Calculations on Sn5S6Te4 (space group P3m1, #156) (-0.8% biaxial strain in the (0001) plane) with r2SCAN+D3(BJ) yield an average volume per atom of 26.3 Å³/atom.

With PBEsol, we obtain for Mg3ZnSe3Te (space group Pm, #6) a calculated smallest valence-to-conduction band gap at the same k-point of 1.879 eV.

Calculations on La2Ni3MnSi4 (space group P-4m2, #115) with PBEsol yield a C13 of 87.77 GPa, a C33 of 176.2 GPa, a C44 of 91.64 GPa, a max. atomic spin moment m_s of 2.319 μB, a ν_VRH of 0.262 and a polycrystalline P-wave velocity of 5.606 km/s.

With r²SCAN, we obtain for Sb4SSe5 (space group C2/m, #12) (-3.6% biaxial strain in the (001) plane) an average volume per atom of 27.9 Å³/atom.

With r²SCAN, we obtain for HfRuGe (space group Pnma) (-0.5% biaxial strain in the (100) plane) an average volume per atom of 16.3 Å³/atom.

Calculations on PbCd2SnSe4 (space group Fmmm, #69) with PBEsol yield an energy difference ΔE with respect to the Pmmm ordered configuration of -19.26 meV atom⁻¹.

With PBEsol, we obtain for Y2ZnIn (space group Imm2, #44) an average volume per atom of 23.7 Å³/atom.

Calculations on Ge3Bi2Se2Te4 (space group R3m, #160) with LDA yield a calculated band gap of 0.00 eV.

Calculations on PtNi5Al6 (space group Cmmm, #65) with r²SCAN yield a cell length a of 4.104 Å, a lattice parameter b of 12.32 Å, a c lattice constant of 5.797 Å, a D_calc of 7.373 g/cm3 and a mean distance to the closest neighbouring atom of 2.475 Å.

With PBEsol, we obtain for TiTa4Fe5 (space group P4/mmm, #123) an average volume per atom of 13.6 Å³/atom.

With PBEsol, we obtain for UAuCu4 (space group F-43m, #216) (+0.8% uniaxial strain along [001]) (remark: not the ground state; doubtful: a reported test of magnetic order or of stability may not show what is said of it) a magnetization M of 0.00 μB/atom.

With HSE06, we obtain for CaMgW4O10 (space group Amm2, #38) a heat of formation of -1.85 eV per atom.

Calculations on CoB2PbO6 (space group R-3, #148) with HSE06 yield a calculated band gap of 1.91 eV.

With r²SCAN, we obtain for Y2Ni2CGe2 (space group C2/m, #12) (at 8 GPa) an average volume per atom of 15.3 Å³/atom.

With r²SCAN, we obtain for Ba4Pt2AuZn (space group P-6m2, #187) (remark: doubtful: the average over energy may be far from the value at the Fermi level itself, and can even change the other way) a DOS near E_F (about ±0.2 eV) of 0.682 states/eV per atom.

Calculations on V5ZnC2 (space group Immm, #71) with PET-OMat-S (machine-learned potential) yield a bulk elastic modulus of 197 GPa.

With SevenNet-0 (machine-learned potential), we obtain for Ca3In2O5Se (space group P4/mmm, #123) an average volume per atom of 16.6 Å³/atom.

Calculations on CsRbAg6Te4 (space group C2/m, #12) (-1.6% uniaxial strain along [001]) with r²SCAN yield an average volume per atom of 37.9 Å³/atom.

With PBEsol, we obtain for NiWO4 (space group P2/c, #13) a threshold energy for strong absorption (10 per micrometer) of 2.281 eV, a R at 589 nm of 29.15 %, a real refractive index (589 nm) of 3.306, an extinction coefficient at 589 nm of 0.350, a real refractive index (193 nm) of 1.772 and an extinction coefficient at 193 nm of 1.155.

With PBEsol, we obtain for Fe3Pt (space group Cmmm) (on the lattice of Fe3Ni) (remark: doubtful) a magnetocrystalline anisotropy energy (MAE, easy axis positive) of 0.256 meV atom⁻¹ and a MCA energy density (+ easy axis, − easy plane) of 3.778 MJ/m³.

With SevenNet-l3i5 (machine-learned potential), we obtain for Sn3CuNi2 (space group R-3c, #167) a heat of formation of -0.16 eV per atom.

Calculations on Au9Li (space group Pmmm, #47) with PET-MAD-S 1.6 (machine-learned potential) yield a shear modulus (VRH average) of 22.76 GPa, a Young's modulus E in the Hill approximation of 63.81 GPa, a ν_VRH of 0.402, a polycrystalline P-wave velocity of 2.858 km/s, a transverse wave speed c_T in a polycrystalline solid of 1.157 km/s and a Debye temperature derived from elastic moduli of 150.6 K.

With r²SCAN, we obtain for Ba2CaF6 (space group I4/mmm) a heat of formation of -4.11 eV per atom.

Calculations on IrCoAl2 (space group P4/mmm, #123) (+2% biaxial strain in the (001) plane) with SCAN yield a DOS near E_F (about ±0.2 eV) of 0.215 states/eV per atom, an avg. Fermi velocity v_F of 6.420 10⁵ m/s, a spin polarisation in the vicinity of the Fermi level of 25.60 % and a max. atomic spin moment m_s of 0.658 μB.

Calculations on Sc2BiSe (space group Pmmn, #59) with vdW-DF3-opt1 yield a DOS near E_F (about ±0.2 eV) of 0.511 states/eV per atom.

With BLYP, we obtain for ScNbN2 (space group P-6m2, #187) a DOS near E_F (about ±0.4 eV) of 0.207 states/eV per atom.

With DD-r2SCANH, we obtain for VNO2F6 (space group Cmmm, #65) a calculated smallest valence-to-conduction band gap at the same k-point of 7.830 eV.

Calculations on RuVCoGa (space group F-43m, #216) (on the lattice of RuFeCoGa) with PBEsol yield a magnetization M of 0.24 μB/atom. Experiment gives unstrained RuVCoGa (alloy, Pm-3m) a saturation moment per atom of 0.21 μB (5 K, VSM magnetisation isotherm up to 40 kOe).

With PBEsol, we obtain for Cs2KYBr6 (space group Fm-3m, #225) (+1.2% biaxial strain in the (001) plane) a strain energy per atom of 1.108 meV atom⁻¹ and an average in-plane normal stress (+ tensile, − compressive) of 0.444 GPa.

Calculations on Li4NCl (space group R-3m, #166) (+3% biaxial strain in the (10-10) plane) with PBEsol yield a (10-10) out-of-plane strain of -1.102 %.

Calculations on CoZn8 (space group P-62m, #189) with PBEsol+SOC yield a DOS near E_F (about ±0.2 eV) of 0.389 states/eV per atom, a max. atomic spin moment m_s of 0.379 μB and a magnitude of the largest atomic orbital magnetic moment of 0.084 μB.

With PET-MAD-S 1.6 (machine-learned potential), we obtain for WAlO4 (space group P21/c) an average volume per atom of 10.1 Å³/atom. Experimentally, WAlO4 (C2/m) has a volume of 9.78 Å³/atom (diffraction).